Benchmark for C5H4N2O5Pb (P21/c)

Volume
- calculated, r2SCAN+rVV10: 9.98 Å³/atom
- experiment: 11.08 Å³/atom (295 K, diffraction)
- experiment: 10.29 Å³/atom (273 K, diffraction)